First-principles data

Experimentally, Mg0.5Zn0.5O (alloy, P63mc) has a band gap of 4.5 eV (film).
Q: What does LDA give for ordered Mg$_{0.5}$Zn$_{0.5}$O (C2/m)?
A: The computed minimum direct band gap is 2.168 eV.